As measured, Nb3Al (Pm-3n) has a formation enthalpy of -77 kJ/mol, or -0.2 eV/atom (powder, 298 K, Knudsen effusion vapour pressure). We ran DFT-HSE06 on A15 triniobium aluminide and found that its E_f is -0.24 eV/atom.